DFT results

[r2SCAN meta-GGA] Mn31WN32 (I4/mmm): formation energy = -0.57 eV atom⁻¹
[r2SCAN+rVV10] Li2Co3NbO8 (P63mc): net spin moment = 0.00 μB per atom
[r2SCAN meta-GGA] Mg16Co15PtGe16 (I-42m): shear modulus G = 52 GPa, modulus of elasticity = 131 GPa
[r2SCAN meta-GGA] ZrNi5B2 (Immm): elongation of the Wulff shape = 1.01, degree of flatness of the equilibrium particle shape = 1.05, relative area of the most exposed facet family in the Wulff construction = 35 %, weighted surface energy of the Wulff shape = 2.469 J m-2, nanoparticle formation energy (size 5 nm) = -0.258 eV atom⁻¹, Wulff crystal sphericity = 0.95
[r2SCAN, harmonic] PbGe7 (P-43m): lowest optical phonon frequency ω_opt(Γ) in r2SCAN (< 0 if imaginary) = 53 cm^-1, max. phonon frequency at q = 0 (r2SCAN, without NAC) = 262 cm^-1, lowest cell-doubling phonon frequency (r2SCAN, negative if imaginary) = 42 cm^-1, softest unstable phonon frequency calculated with the r2SCAN functional (negative, or 0 if there is none) = 0 cm^-1, maximum phonon frequency (r2SCAN) = 267 cm^-1, mean phonon wavenumber at the r²SCAN level = 168 cm^-1
[DD-r2SCANH with spin-orbit coupling] BiCuP2Se6 (R-3): calculated energy band gap = 1.73 eV [measured: BiCuP2Se6 (P-31c): band gap = 1.2 eV (powder, 295 K, diffuse reflectance)]
[the study of a defect (r2SCAN, against HSE06's band edges)] Be2Si2AsP3 (C2), C_i defect: ΔEf of the defect at midgap under optimal growth conditions for its formation = 4.23 eV, interstitial formation energy at mid-gap (elemental reference) = 4.10 eV
[r2SCAN meta-GGA] AlMo4Se8 (F-43m) (remark: the magnetic order is undecided): net spin moment = 0.08 μB per atom